TiSiO<sub>4</sub> (Pmma, orthorhombic) ((001) biaxial strain, ε = +1.5%) was studied in DFT-PBE, where its first-shell Si bond distance (max.) equals 1.639 Å and its strain component in the direction normal to (001) equals -2.186 %.
Within DFT-PBEsol, monoclinic ZrO<sub>2</sub> (P2<sub>1</sub>/c, monoclinic) (+3.6% shear deformation between [010] and [001]) (remark: doubtful: the differences between the cells may be largely numerical noise or rounding) is found to have a harmonic mean of the directional hole effective masses of 2.442 m_0.
Mn<sub>3</sub>Se<sub>2</sub>Te (P3m1, trigonal) was studied in DFT-PBEsol, where its electronic DOS in a window of about ±0.4 eV centered on the Fermi energy equals 0.720 states/eV per atom, its DOS spin polarization near E<sub>F</sub> equals 0.59 % and its largest local spin magnetic moment μ<sub>spin</sub> equals 4.016 Bohr magnetons.
L10 FeNi was studied in DFT-PBE, where its volume per atom equals 11.5 A^3/atom. When it is measured, the volume is 11.49 Å³/atom (diffraction).
Within DFT-HSE06, Sn<sub>3</sub>CdO<sub>4</sub> (P4mm, tetragonal) (with the lattice vectors of Sn<sub>3</sub>ZnO<sub>4</sub>) is found to have a calculated smallest direct gap of 1.824 eV.
Within DFT-r2SCAN, LaAgOS (P3m1) (+0.8% biaxial strain in the (0001) plane) is found to have a calculated energy gap of 0.38 eV.
SnVSeTe<sub>3</sub> (P3m1, trigonal) was studied in rev-vdW-DF2, where its volume per atom equals 27.2 A^3/atom.
SrCdOsO<sub>4</sub> (I4mm, tetragonal) was studied in MACE-MPA-0 (machine-learned potential), where its volume per atom equals 13.7 A^3/atom.